Calculated properties

kochkarite (Bi₄PbTe₇), (0001) biaxial strain, ε = -0.75% / PBE+D3(BJ) / lattice constant a: 4.376 Å / lattice constant c: 24.01 Å / density: 8.075 g/cm³ / mean distance to the nearest neighbour: 3.110 Å / shortest distance from Bi to its first shell of neighbours: 3.059 Å / longest distance from Bi to its first shell of neighbours: 3.237 Å [lab value: unstrained Bi4PbTe7 (kochkarite, P-3m1): density = 7.94 g/cm³ (measured specific gravity, natural mineral); unstrained Bi4PbTe7 (trigonal, P-3m1): a = 4.423, c = 23.876 Å (XRD)]
Mn₂Nb₂ScTa (space group Imm2), at a pressure of 15 GPa / DFT (r2SCAN) / calculated band gap: 0.00 eV
NbO₄Ru (space group Cmmm) / SCAN / net magnetic moment: 0.17 μB per atom
CuGaSi (space group P4/nmm), (001) biaxial strain, ε = -4.5% / PET-MAD-S 1.6 (machine-learned potential) / volume: 15.3 Å³ per atom
O₂Si (space group P6₂22) / PET-OMAD-S (machine-learned potential) / volume: 13.9 Å³ per atom [lab value: volume = 13.23 Å³/atom (diffraction)]
AlFeO₅Sr₂ (space group Ima2) / PBE+U / largest spin moment on one atom: 4.220 μB
Ge₂HfRu₂Sr (space group Pmn2₁), uniaxial ε_[010] = +2%, ε_⊥ = 0 / DFT (PBE) / density of states within about 0.4 eV of the Fermi level: 0.609 states/eV per atom / energy relative to the unstrained cell: 1.396 meV/atom / uniaxial stress, positive in tension: 1.403 GPa
AgAl₂CuS₄ (space group I-4) / PBE+D3 / hole mass (harmonic mean over directions): 0.857 m_e
Al₄BGa₃N₈ (space group Pm) / PET-OMat-S (machine-learned potential) / lowest optical phonon at the zone centre (negative if imaginary): -312.2 cm⁻¹
Bi4NI (space group P3m1) / rev-vdW-DF2 / density of states within about 0.4 eV of the Fermi level: 0.358 states/eV per atom
ordered Sn₀.₇₅Ge₀.₂₅O (space group Cm), at a pressure of 8 GPa / rev-vdW-DF2 (remark: doubtful) / shortest distance from Ge to its first shell of neighbours: 1.929 Å
ordered ZnS₀.₅Se₀.₅ (space group R3m) / DFT (PBEsol) / lowest optical phonon at the zone centre (negative if imaginary): 60.71 cm⁻¹ / mean electronic relative permittivity: 6.745 / long-wavelength refractive index (mean over directions): 2.597
MnTeO3F (space group P21/c) / PBE+U / formation energy: -1.96 eV per atom
AlB₃N₄ (space group Imm2), at a pressure of 0.5 GPa / PBE+D3(BJ) / longest distance from B to its first shell of neighbours: 1.571 Å / change in volume: -1.581 %
NiAs-type ScTe, initial structure: NiAs type / DFT (PBE) / density of states within about 0.2 eV of the Fermi level: 0.801 states/eV per atom / mean Fermi velocity: 3.313 10⁵ m/s
O₆Pb₂TiZr (space group P4/mmm) / DFT (PBEsol) / formation energy: -2.41 eV per atom
CCr₄NSn₂ (space group P-3m1) / DFT (PBEsol) / volume: 12.4 Å³ per atom
PtNiCu2 (space group Cm) / DFT (PBEsol) / lattice constant a: 8.474 Å / lattice constant b: 2.648 Å / lattice constant c: 4.422 Å / density: 13.00 g/cm³ / mean distance to the nearest neighbour: 2.535 Å / β of the conventional cell: 101.3 °
BGaNSb (space group P3m1), +5.4% shear, axes [11-20] and [1-100] / DFT (PBE) / calculated band gap: 0.00 eV
Ge5As3 (space group Pm-3m) / r²SCAN+rVV10 / calculated band gap: 0.00 eV
S (space group P3₁21), (0001) biaxial strain, ε = +1.5% / PBE+D3(BJ) / energy relative to the unstrained cell: 0.350 meV/atom / mean in-plane stress, positive in tension: 0.242 GPa
cubic BaO₃Sn (space group Pm-3m), initialized in Pm-3m symmetry / rigid-ion Morse (force field) / shear modulus (Hill average): 92.23 GPa / Young's modulus (Hill average): 230.7 GPa / elastic constant C11: 267.3 GPa / elastic constant C12: 97.52 GPa / elastic constant C44: 97.49 GPa / Poisson's ratio (Hill average): 0.251 [lab value: shear modulus = 99.9 GPa (cubic, ceramic, 298 K, about 95% dense), Young's modulus = 244 GPa (powder, ultrasonic pulse-echo), Poisson's ratio = 0.22 (ceramic, 298 K, 95% dense, derived from measured E and G)]
Pt3Pd5 (space group Cmm2), +1% biaxial strain in the (001) plane / DFT (PBEsol) / lattice constant a: 5.549 Å / lattice constant b: 7.848 Å / lattice constant c: 5.443 Å / density: 15.65 g/cm³ / mean distance to the nearest neighbour: 2.714 Å / shortest distance from Pd to its first shell of neighbours: 2.710 Å
ordered Hf₀.₇₅Zr₀.₂₅O₂ (space group I-42m) / DFT (PBEsol) (remark: doubtful) / hole mass (harmonic mean over directions): 1.284 m_e
CdO₃Sn (space group R32) / DFT (PBEsol) (remark: doubtful) / hole mass (harmonic mean over directions): 1.637 m_e
AlBi₂Sc (space group R-3m) / DFT (PBE) / formation energy: -0.12 eV per atom
Pt3Pd3GeSi2 (space group Amm2), +2.4% biaxial strain in the (001) plane / rSCAN / volume: 14.8 Å³ per atom
AsPRb₂V (space group Immm) / DFT (PBEsol) / lattice constant a: 4.724 Å / lattice constant b: 4.884 Å / lattice constant c: 11.82 Å / density: 3.992 g/cm³ / mean distance to the nearest neighbour: 2.747 Å / shortest distance from V to its first shell of neighbours: 2.362 Å
fluorite HfO₂ / DFT-LDA (remark: doubtful: it includes the strain energy of another functional's geometry) / energy relative to the P42/nmc structure: 14.93 meV/atom
Ti4Ta3VC8 (space group C2/m) / DFT (PBE) / formation energy: -0.78 eV per atom
rutile O₂Sn / HSEsol / calculated smallest direct gap: 2.643 eV [lab value: band gap = 3.5 eV (rutile)]
ordered Sn₀.₂₅Ge₀.₇₅Cl₂ (space group P-6m2) / HSE06@PBE / calculated band gap: 2.73 eV